Rb$_{2}$TeI$_{2}$Br$_{4}$ in No. 87 by r²SCAN -> high-frequency relative permittivity 4.29
Lu$_{3}$GaO$_{6}$ in No. 148, start: r²SCAN by GW (G0W0@r2SCAN) -> computed bandgap energy 6.22 eV
Mg2ZnAsP in P2/m by r2SCAN, of the electrons alone, at long wavelengths -> n 3.175, n$_{max}$ − n$_{min}$ 0.097
In$_{2}$(NO$_{2}$)Cl$_{5}$ in No. 1 by rev-vdW-DF2 -> mass density 3.24 g/cm³, ΔE vs. competing phases 76 meV per atom
ThBeSiC$_{2}$ in No. 156 by vdW-DF-cx -> mass density 8.31 g/cm³, total DOS at the Fermi energy 0.21 per eV per atom
TlTaBr6 in C2/c by r2SCAN+rVV10 -> magnetization M 0.00 μB/atom
Mg$_{2}$Pd$_{3}$CuBi$_{3}$ in No. 156 by r2SCAN+rVV10 -> solar absorption efficiency of a flat surface 39 %, localised surface plasmon Q factor (−ε$_{1}$/ε$_{2}$) for 800 nm light 1.05
hexagonal GaTe by HSE06 -> computed bandgap energy 0.92 eV [measured: GaTe (P63/mmc): smallest direct gap 1.45 eV (film, optical transmission)]
Ba$_{2}$AgGa in No. 38 by r²SCAN -> volume per atom 35.7 Å³ per atom
monoclinic FeGe by r2SCAN, from the Fermi surface -> direction-averaged plasma frequency 4.48 eV
ZrGa2Al in I4/mmm by r²SCAN -> r2SCAN resistivity of a square wire of width 8 nm at room temperature 24.9 μΩ·cm
K$_{2}$NaInP$_{2}$ in No. 72 by DD-RSH-CAM with spin-orbit coupling -> computed bandgap energy 2.26 eV
TaOsSb in No. 216 by HSE06 -> computed bandgap energy 1.23 eV
kesterite-type copper zinc germanium sulfide by r2SCAN+rVV10 -> volume per atom 18.3 Å³ per atom
Sc$_{5}$Pt$_{2}$ in No. 15 by PBE -> mass density 6.64 g/cm³, ΔE vs. competing phases 39 meV per atom, crystal binding energy relative to isolated atoms 5.32 eV atom⁻¹, total DOS at the Fermi energy 1.52 per eV per atom
La4Pt2Au in I-42d by PBEsol -> volume per atom 26.8 Å³ per atom